Computed values

At the AM05 level, an Au-for-Pb substitution (Au_{Pb}) in clausthalite (lead monoselenide) (1 in 16) (remark: doubtful) shows a net spin magnetic moment per cell of 0.415 μ_B and a highest spin magnetic moment among all atomic sites of 0.062 μ_B.
According to r²SCAN, an As-for-Si substitution (As_{Si}) (site 1 of 5) in monoclinic Pt8GeSi7 in Pm (7.14% As) has an electronic DOS in a window of about ±0.4 eV centered on the Fermi energy of 0.250 states/eV per atom.
At the HSE06@PBE level, a (010)-oriented surface of monoclinic RbAuBr3 in C2/m (7.5 Å film) shows a conduction band minimum below the vacuum level of 5.12 eV.
According to PBEsol, Mg3H2Cl4 in I4/mmm (remark: without LO-TO splitting) has a top zone-centre optical mode of 1673 cm^-1.
According to PBE+D3(BJ), triclinic Nb2Br3Cl5 in P1 has a ΔHf of -1.29 eV/atom.
At the PBE level, a (10-10)-oriented surface of trigonal WMoN2 in P-3m1 (4.9 Å film) (remark: doubtful: it includes the strain energy of another functional's geometry) shows a surface energy σ of 1.75 J m-2.
According to PBE+rVV10L, a Se-for-S substitution (Se_{S}) in hexagonal NbSnS2 in P6_3/mmc (1 in 16) (remark: doubtful: it includes the strain energy of another functional's geometry) has a substitutional energy of 0.56 eV.
When the (110) surface of ZnTe (F-43m) is measured, the ionisation energy is 5.76 eV ((110) face). According to PBE, the (110) surface of ZnTe in F-43m (10.9 Å film) has an E_vac − E_VBM of 5.19 eV.
According to PBE, a Sb-for-Sn substitution (Sb_{Sn}) (next to 2 Ge and 2 Sn) in monoclinic Sn3Ge7 in Cm (16.7% Sb) has an electronic DOS in a window of about ±0.4 eV centered on the Fermi energy of 0.165 states/eV per atom.
According to LDA, a sheet of Ta3CrTe4Se4 (remark: not the ground state) has a ΔHf of -0.43 eV/atom.
At the r²SCAN level, a neutral In vacancy (V_{In}) (next to 1 P and 3 Sb) in monoclinic In5P2AsSb2 in Cm (30-atom cell) shows an average outward displacement of the defect's nearest neighbors of -0.445 Å and a largest displacement magnitude among host-lattice atoms of 0.564 Å.
At the PBE level, a Hg-for-Na substitution (Hg_{Na}) in B1 sodium fluoride (1 in 16) shows a substitutional energy of 4.49 eV.
According to HSE06, Si substituting for Ge (site 2 of 2) in Ge3N4 in P31c (1 in 12) has a calculated largest eigenvalue gap in the neighborhood of the Fermi level of 3.893 eV and a calculated energy gap between occupied and unoccupied states of 3.893 eV.
At the PBE+D3 level, Cl substituting for S in a sheet of SnSSe (14.3% Cl) (remark: doubtful) shows a net spin magnetic moment per cell of 0.260 μ_B and a highest spin magnetic moment among all atomic sites of 0.009 μ_B.
At the PW91 level, a Nb-for-Hf substitution (Nb_{Hf}) in trigonal HfWCN in P3m1 (1 in 9) (remark: doubtful: it includes the strain energy of another functional's geometry) shows a substitutional energy of 0.27 eV.
According to PBEsol, rhombohedral iron palladium in R-3m has a lattice parameter a of 2.677 Å, a cell length c of 12.88 Å, a ρ of 10.12 g cm⁻³, a ⟨dNN⟩ of 2.645 Å and a shortest interatomic contact of 2.645 Å.
At the PBE level, N substituting for O (site 1 of 4) in BaSrTi2O6 in Amm2 (1 in 18) shows a net spin magnetic moment per cell of 1 μ_B and a highest spin magnetic moment among all atomic sites of 0.804 μ_B.
At the PET-MAD-S 1.6 (machine-learned potential) level, rhombohedral Al8P4Sb3As in R3m shows a bulk modulus of 64 GPa.
Measurements on MgZnO2 (alloy, P63mc) find a band gap of 4.5 eV (film). According to HSE06@PBE, trigonal MgZnO2 in P3m1 has a calculated min. direct gap of 3.591 eV.
At the PBE+D3(BJ) level, an isolated sheet of 4H-stannic selenide (5 layers) (remark: doubtful) shows an E_vac − E_VBM of 5.76 eV.
According to LDA, an As-for-S substitution (As_{S}) in hexagonal VMoS2Te2 in P-6m2 (12.5% As) has an electronic DOS in a window of about ±0.4 eV centered on the Fermi energy of 0.459 states/eV per atom.
According to PBEsol, a (001)-oriented surface of orthorhombic tungsten hemicarbide (5.2 Å film) has a ⟨dNN⟩ of 2.052 Å, an extent of the slab's atomic coordinates along the surface normal of 3.500 Å and a shortest interatomic contact of 2.051 Å.
At the PBE level, a neutral interstitial B atom (B_{i}) in cubic Ta4Co2N in Fd-3m (28-atom cell) shows an electronic DOS in a window of about ±0.4 eV centered on the Fermi energy of 0.894 states/eV per atom, a spin polarization near the Fermi level of -8.80 %, a net spin magnetic moment per cell of 4.686 μ_B and a highest spin magnetic moment among all atomic sites of 0.722 μ_B.
At the PBEsol level, the (100) surface of NbW in Cmmm (9.6 Å film) shows a surface energy σ of 3.66 J m-2.